Simulation summary

Neutral V_Zn (next to 3 S and 1 Se) in Zn₃CdS₃Se (Pma2, No. 28) (supercell of 32 atoms) was studied in DFT-PBEsol (remark: doubtful: the moment doesn't fit the electron count, so bands are partly filled on this k-mesh), where its total spin moment per cell equals 0.873 μ_B and its maximum local spin moment equals 0.138 μ_B. Within DFT-PBEsol, the (112̄0) AuK₅P₂ surface (R3̄m, No. 166) (11.1 Å thin film) is found to have an E_surf of 0.36 J/m^2. A two-dimensional structure of ZrHfS₄ was studied in sX-LDA, where its E_vac − E_CBM equals 5.39 eV. AgLaSeSO₈ (P3m1, No. 156) was studied in ωB97X, where its calculated band-gap energy equals 9.62 eV. Within DFT-r2SCAN, the (100) NiIr₂La₂ surface (Immm, No. 71) (6.4 Å thin film) is found to have a calculated band-gap energy of 0.00 eV. Within DFT-r2SCAN, Fe_V in VY₂O₅ (C2/c, No. 15) (1 of 4 replaced) (remark: doubtful: the cell isn't fully relaxed) is found to have a substitution energy of 2.54 eV. The (010) surface of VRh5 (Cmmm) (16.9 Å film) was studied in DFT-r2SCAN, where its average distance from each atom to its closest neighbor equals 2.596 angstrom, its geometric slab thickness excluding atomic radii equals 14.83 angstrom and its smallest interatomic separation equals 2.530 angstrom. Within r²SCAN+rVV10, orthorhombic SnSe (Pnma, No. 62) is found to have a unit-cell parameter a of 11.59 angstrom, a cell length b of 4.130 angstrom, a c of 4.572 angstrom, a crystallographic density D_x of 5.997 g/cm^3, an average distance from each atom to its closest neighbor of 2.755 angstrom and an average spacing between neighboring layers of 5.797 angstrom. When it is measured, a = 11.515, b = 4.159, c = 4.451 Å (on the paper's own axes) and the density is 6.18 g/cm³ (orthorhombic distorted rock salt, 300 K). Within DFT-HSE06, the (11-20) surface of ScZrPSe (R3m) (5.5 Å film) is found to have a calculated band-gap energy of 0.00 eV. Within DFT-r2SCAN, Cu_Pt in AgPt₂Mn (P2/m, No. 10) (1 of 16 replaced) is found to have a N(E) within ~0.4 eV of E_F of 0.457 states/eV per atom, a total spin moment per cell of 0.000 μ_B and a maximum local spin moment of 4.083 μ_B. Ir₃Co₅RhTi₃ (P2/m, No. 10) was studied in DFT-PBEsol (remark: doubtful: two programs disagree under PBEsol), where its atomic volume equals 12.4 Å³/atom. the (112̄0) AlPtBa₂ surface (R3m, No. 160) (8.9 Å thin film) was studied in WC, where its E_surf equals 0.69 J/m^2. Neutral V_Pt (site 2 of 2) in Pt₃W (Pmmn, No. 59) (32-atom simulation cell, W-rich chemical potentials) was studied in DFT-r2SCAN, where its formation energy equals 1.39 eV. the (101̄1) hexagonal close-packed Ru surface (4.1 Å thin film) was studied in DFT (LDA), where its N(E) within ~0.2 eV of E_F equals 1.139 states/eV per atom. Within SevenNet-0 (machine-learned potential), Cu₄AuZr (F4̄3m, No. 216) is found to have a formation enthalpy of -0.26 eV atom⁻¹. AlAg₂Au₅ (Pbam, No. 55) was studied in DFT-r2SCAN, where its calculated band-gap energy equals 0.00 eV. the (001) SrGeN₂ surface (P2₁/c, No. 14) (10.5 Å thin film) was studied in HSE12s+SOC, where its calculated band-gap energy equals 2.51 eV. the (100) InZr₅ surface (Cmmm, No. 65) (8.8 Å thin film) was studied in HSE12s, where its calculated band-gap energy equals 0.00 eV. Within mBEEF, neutral V_Mg in ZnCd₂MgSe₄ (P4̄2m, No. 111) (supercell of 32 atoms) (remark: doubtful: the moment doesn't fit the electron count, so bands are partly filled on this k-mesh) is found to have a total spin moment per cell of 1.835 μ_B and a maximum local spin moment of 0.215 μ_B. Neutral Mo_Cu (next to 9 Al and 3 Mo) in Al₈Cu₂MoNb (P312, No. 149) (supercell of 36 atoms) was studied in DFT-HSE06, where its N(E) within ~0.4 eV of E_F equals 0.380 states/eV per atom. Within r²SCAN+rVV10, PtTiSTe₃ (P3m1, No. 156) is found to have a N(E) within ~0.4 eV of E_F of 0.522 states/eV per atom, a spin polarization around the Fermi energy of 29.84 % and a maximum local spin moment of 0.230 μ_B. Within DFT-r2SCAN, Al₄PtSi (R3̄m, No. 166) is found to have a N(E) within ~0.2 eV of E_F of 0.286 states/eV per atom. TiK₂BrCl₅ (I4mm, No. 107) was studied in PET-OMat-S (machine-learned potential), where its atomic volume equals 29.1 Å³/atom. Within DFT-HSE06, Sb₅Se₅S₂ (C2/m, No. 12) (remark: doubtful: it includes the strain energy of another functional's geometry) is found to have a formation enthalpy of -0.14 eV atom⁻¹.